compound, symmetry, system, method, remark, result, lab value
SnSiTe, P4/nmm, "Se substituting for Te, 1 in 8", r²SCAN+rVV10, -, ΔE_sub -0.4 eV, -
rhombohedral Co3GeIrSi3, R3, -, PBEsol, -, unit-cell parameter a 6.378 angstrom; unit cell dimension c 7.915 angstrom, -
tetragonal gallium aluminum nitride Ga4AlN5, I-4, "Se replacing N (next to 4 Ga), substitution level 1/15", PBEsol, -, ΔE_sub 3.3 eV, -
In3GaTeSe3, P3m1, "Al substituting for Ga, 1 in 4", HSEsol, -, calculated maximum gap around the Fermi energy 0.693 eV; calculated occupied-unoccupied gap 0.693 eV, -
monoclinic copper iron chloride CuFeCl4, C2/m, "sheet, 1 layer thick", LDA, -, total magnetic moment per atom 0.8 μ_B/atom, -
PdSi, P213, "(001) surface, 9.8 Å film", PBEsol, doubtful: it includes the strain energy of another functional's geometry, E_surf 0.8 J m-2, -
antifluorite Mg2Ge, Fm-3m, -, PET-MAD-S 1.6 (machine-learned potential), -, average volume per atom 22 Å³/atom, -
MnP-type nickel monosilicide (001) surface, -, 8.3 Å thick film, r2SCAN, -, WF 4.5 eV, NiSi (Pnma): work function = 4.82 eV
tetragonal tetrapalladium sulfide (100) surface, P-421c, 5.1 Å thick film, PBEsol, -, electronic density of states near the Fermi level (within about 0.2 eV) 1.037 states/eV per atom, -
rhombohedral scandium indium oxide ScInO3 (11-20) surface, R3c, 5.4 Å thick film, r2SCAN, -, E_surf 1.5 J m-2, -
InGaAsBi, R3m, "(11-20) surface, 11.0 Å film", PBEsol, -, E_surf 0.5 J m-2, -
SiGeO4, Pnc2, "Ga substituting for Ge, 1 in 4", revPBE+D3(BJ), -, net μ_spin per cell 0.970 μ_B; largest single-site spin moment (m_max) 0.163 μ_B, -
tetragonal lutetium cadmium sulfide Lu2CdS4, I41/amd, "Ti replacing Lu, substitution level 1/8", PBEsol, doubtful, net μ_spin per cell 0.886 μ_B; largest single-site spin moment (m_max) 0.622 μ_B, -
monoclinic indium scandium telluride InScTe3, Cm, -, SevenNet-l3i5+D3(BJ) (machine-learned potential), -, lowest q = 0 optical phonon frequency ν_opt (minus sign if imaginary) 27.15 cm⁻¹, -
tetragonal AsIn3Sb2 (100) surface, I-4m2, 4.5 Å thick film, r2SCAN, -, E_vac − E_CBM 3.9 eV, -
Al4PAs2Sb, Cm, "(010) surface, 10.2 Å film", PBEsol, -, calculated lowest direct band-gap energy E_dir 0.846 eV, -
W2MoS5Se, Cm, -, PBE+D3(BJ), -, average volume per atom 18 Å³/atom, -
NaCl-type thorium monoantimonide (001) surface, -, 15.7 Å thick film, r2SCAN, -, mean nearest-neighbour distance 3.137 angstrom; slab thickness d between the centres of the outermost atoms 13.25 angstrom; minimum interatomic distance 3.060 angstrom, -
monoclinic C4GeSi9, Cm, "As replacing Si (site 4 of 9), substitution level 1/18", PET-OMat-S (machine-learned potential), -, ΔE_sub 0.7 eV, -
Hf3SSe5, R3, "sheet, 1 layer", rev-vdW-DF2, -, E_vac − E_VBM 5.8 eV, -
D023 zirconium trialuminide, I4/mmm, -, PET-MAD-S 1.6 (machine-learned potential), -, average volume per atom 17 Å³/atom, volume = 17.28 Å³/atom (diffraction)
CuPt-ordered AsGa2P, R3m, "neutral antisite Ga on the P sublattice, 28-atom supercell, elemental reference states", LDA, doubtful: it includes the strain energy of another functional's geometry, E_form 2.3 eV, -
β-Si3N4, P63/m, "(0001) surface, 7.3 Å film", PBEsol, -, E_vac − E_CBM 4.0 eV, Si3N4 (amorphous): electron affinity = 2 eV
Ga2AlInO6, R3, "Si substituting for Ga (site 2 of 2), 1 in 8", PBE+D3, doubtful: it includes the strain energy of another functional's geometry, ΔE_sub -0.1 eV, -
orthorhombic lanthanum orthoantimonate (100) surface, Pbcn, 8.1 Å thick film, PBEsol, -, E_vac − E_CBM 4.1 eV, -
trigonal hafnium zirconium nitride HfZrN2, P3m1, "Ta replacing Zr (site 3 of 4), 25% Ta substitution", RPBE, -, electronic density of states near the Fermi level (within about 0.4 eV) 0.263 states/eV per atom, -
orthorhombic GePdPtSi, Pmn21, -, PET-MAD-S 1.6 (machine-learned potential), -, modulus of rigidity (Hill average) 62.59 GPa; Hill-averaged Young's modulus 164.7 GPa, -
Si2GeN4, P21/m, "(010) surface, 7.4 Å film", LDA, -, calculated E_gap 1.0 eV, -
rock-salt InN, Fm-3m, "(110) surface, 9.8 Å film", revPBE+D3(BJ), doubtful: it includes the strain energy of another functional's geometry, E_surf 2.1 J m-2, -
ScInGaAlO6, R3, "neutral Ga-on-Sc antisite, 40-atom cell", PBE, -, calculated maximum gap around the Fermi energy 2.894 eV; calculated occupied-unoccupied gap 2.894 eV, -
monoclinic GaAl5 intermetallic, C2/m, "(100) surface, 18.1 Å thick film", r2SCAN, doubtful: it includes the strain energy of another functional's geometry, E_surf 1.1 J m-2, -
silica, -, "(110) film, thickness t ≈ 12 Å", LDA, -, E_vac − E_CBM 4.2 eV, -